{"formula": "tetragonal MnGeAs2", "sg": "I-42d", "xc": "r2SCAN+D3", "unit-cell parameter a [Å]": 5.792, "lattice constant c [Å]": 10.986}
{"formula": "cubic PrPt2", "sg": "Fd-3m", "xc": "BLYP", "formation energy per atom [eV atom⁻¹]": -1.06}
{"formula": "orthorhombic perovskite SmScO3", "xc": "HSEsol", "bulk modulus [GPa]": 188}
{"formula": "orthorhombic CsDyCdSe3", "sg": "Cmcm", "xc": "GGA-PBEsol", "remark": "4f levels left out", "calculated direct gap Eg^dir [eV]": 2.06, "observed": "band gap = 2.57 eV (single crystal, (010) face)"}
{"formula": "Rh", "xc": "r2SCAN, Reuss's bound at 300 K", "bulk modulus [GPa]": 270, "observed": "bulk modulus = 270.4 GPa (300 K)"}
{"formula": "defect chalcopyrite ZnGa2S4", "xc": "rVV10", "mean atomic volume [A^3/atom]": 21.4}
{"formula": "chalcopyrite ZnSiP2", "xc": "LDA", "formation energy per atom [eV atom⁻¹]": -0.33, "observed": "formation enthalpy = -123.9 kJ/mol"}
{"formula": "monoclinic KCu4AsS4", "sg": "P21", "xc": "r2SCAN-L", "formation energy per atom [eV atom⁻¹]": -0.45}
{"formula": "A15 Nb3Sn", "xc": "PBE0", "unit-cell parameter a [Å]": 5.280, "observed": "a = 5.289 Å (Cr3Si type, 75 at.% Nb)"}
{"formula": "TbFeO3", "sg": "Pnma", "xc": "PBE+U", "remark": "of the electrons alone, at long wavelengths", "refractive index": 2.51, "optical anisotropy Δn": 0.0746}
{"formula": "fluorite-type AuIn2", "xc": "rVV10", "bulk modulus [GPa]": 50}
{"formula": "orthorhombic CsSCN", "sg": "Pnma", "xc": "SCAN", "mean atomic volume [A^3/atom]": 26.2, "observed": "volume = 26.31 Å³/atom (diffraction)"}
{"formula": "tetragonal K2ZnSn2Se6", "sg": "P4/ncc", "xc": "PBE0", "formation energy per atom [eV atom⁻¹]": -0.84}
{"formula": "L12 Zr3Al", "xc": "vdW-DF2", "spin moment at the Zr site [Bohr magnetons]": 0.00}
{"formula": "CaO", "xc": "LDA", "bulk modulus [GPa]": 129, "observed": "bulk modulus = 113 GPa"}
{"formula": "TiN", "xc": "r²SCAN", "unit-cell parameter a [Å]": 4.232, "observed": "a = 4.24 Å (cubic, 298 K)"}
{"formula": "A15 V3Ga", "xc": "vdW-DF3-opt2", "formation energy per atom [eV atom⁻¹]": -0.17}
{"formula": "alpha-MnMoO4", "sg": "C2/m", "xc": "r²SCAN", "remark": "in its own antiferromagnetic order", "magnetic moment per atom [μB/atom]": 0.00}
{"formula": "chiolite (Na5Al3F14)", "xc": "optB86b-vdW", "mean atomic volume [A^3/atom]": 11.7, "observed": "volume = 11.63 Å³/atom (diffraction)"}
{"formula": "L21 Ni2MnIn", "xc": "GGA-PBE", "unit-cell parameter a [Å]": 6.060, "observed": "a = 6.071 Å (L2_1, X-ray diffraction)"}
{"formula": "B1 PbS", "xc": "GGA-PBEsol", "unit-cell parameter a [Å]": 5.900, "observed": "a = 5.936 Å (cubic, 299 K)"}
{"formula": "ulexite (NaCaB5O6(OH)6·5H2O)", "xc": "r2SCAN+rVV10", "cohesive energy E_coh [eV atom⁻¹]": 4.78}
{"formula": "CdCr2S4 thiospinel", "xc": "r²SCAN", "mean atomic volume [A^3/atom]": 19.4, "observed": "volume = 19.05 Å³/atom (diffraction)"}
{"formula": "orthorhombic CeRhAs", "sg": "Pnma", "xc": "GGA-PBEsol", "formation energy per atom [eV atom⁻¹]": -1.11}